First-principles data

PET-OMat-S (machine-learned potential) gives BiMgAu (R-3m) an energy of formation of -0.29 eV per atom.
Experiment gives Mn2P (P-62m) a band gap of 0 eV (a metal, no gap). optB88-vdW+SOC predicts that Mn2P (P4/nmm) (remark: not the ground state) has a theoretical band gap of 0.00 eV.
rVV10 gives ordered Y2GeBr1.5Cl0.5 (Cm) a shear modulus (Hill average) of 16.10 GPa, a Young's modulus (Hill average) of 40.99 GPa, a highest zone-centre vibration of the computed cell of 218.3 cm⁻¹, an energy of mixing from Y2GeCl2 and Y2GeBr2 in the P-3m1 structure of 1.642 meV/atom and a Poisson's ratio (Hill average) of 0.273.
optPBE-vdW gives BiSbAs2 (R3m) (+0.5% uniaxial strain along [1-100]) a density of states within about 0.2 eV of the Fermi level of 0.163 states/eV per atom, a mean Fermi velocity of 4.701 10⁵ m/s, an energy relative to the unstrained cell of 0.129 meV/atom and a uniaxial stress, positive in tension of 0.288 GPa.